* MoSeTe (R3m), freestanding sheet, 2-layer-thick film: PBE+D3(BJ) (remark: doubtful) electron affinity 4.75 eV
* Na3BiO4 (100) surface (I-42m), 10.5 Å thin film: DFT (LDA) electron affinity 4.98 eV
* Ga3PAs2 (010) surface (Imm2), 17.8 Å thin film: DFT-PBEsol electron affinity 4.16 eV
* monoclinic LiYO2 (010) surface, 6.1 Å thin film: DFT-PBE electron affinity 1.71 eV
* PbSnSeTe (11-20) surface (R3m), 6.6 Å thin film: DFT-PBEsol electron affinity 4.09 eV
* Zn2SSe (11-20) surface (P3m1), 3.9 Å thin film: HSE06@PBE electron affinity 2.88 eV
* hexagonal-diamond Ge (P63/mmc), (11-20) surface, 4.0 Å film, hydrogen-capped: DFT-PBEsol electron affinity 2.71 eV
* Li2O (Fm-3m), (111) surface, 13.2 Å film: DFT-PBEsol electron affinity 0.91 eV
* ZnSe (110) surface, 10.1 Å thin film: HSE06@PBE electron affinity 3.75 eV; vs experiment: electron affinity = 4.12 eV ((110) face, photoemission ionisation energy minus band gap)
* layered perovskite K2MnF4 (001) surface, 19.7 Å thin film: DFT-PBEsol electron affinity 1.07 eV
* monoclinic HfO2 (001) surface (P2_1/c), 5.3 Å thin film: DFT-PBEsol (remark: doubtful: a label or description may not fit the structure that was computed) electron affinity 2.84 eV; vs experiment: HfO2 (phase not stated): electron affinity = 2.7 eV
* NaBiAsBr (R3m), sheet, 1 layer: HSEsol (remark: doubtful) electron affinity 3.75 eV
* Ga2Al3As5 (11-20) surface (R3m), 8.1 Å thin film: DFT-PBE electron affinity 4.08 eV
* zinc-blende CdSe (F-43m), (110) surface, 12.9 Å film: RPBE electron affinity 4.28 eV; vs experiment: CdSe (hexagonal, P63mc): electron affinity = 4.95 eV
* alpha-SnSe (Pnma), freestanding sheet, 1 layer thick: DFT (LDA) electron affinity 3.70 eV; vs experiment: SnSe (orthorhombic (GeS-type, Pnma)): electron affinity = 4.03 eV ((100) face, photoemission plus optical absorption)
* InGaAlAs3 (11-20) surface (P3m1), 4.1 Å thin film: DFT-HSE06 electron affinity 3.37 eV
* Hf3ZrS4Se4 (Pm), freestanding sheet, 2-layer-thick film: PBE+D3(BJ) electron affinity 5.23 eV
* CuPt-ordered In2PAs (11-20) surface, 4.2 Å thin film: DFT-PBEsol electron affinity 3.65 eV
* Si2N2O, slab cut parallel to the (110) plane, thickness ~9 Å, Sb replacing the outermost N atoms: DFT-PBE electron affinity 4.26 eV
* InTe (P-6m2), freestanding sheet, 1 layer thick: PBE+D3(BJ) electron affinity 3.83 eV
* orthorhombic CsPbBr3 (010) surface, 6.8 Å thin film: DFT-PBEsol electron affinity 2.43 eV
* Ge2Si3 (100) surface (C2/m), H-capped slab of thickness 17.1 Å: HSE06@PBE electron affinity 3.43 eV
* Al3P2As (11-20) surface (P3m1), 9.8 Å thin film: DFT (LDA) electron affinity 4.90 eV
* Sn4TeS3Se4 (P3m1), freestanding sheet, 2-layer-thick film: PBE+D3(BJ) electron affinity 5.26 eV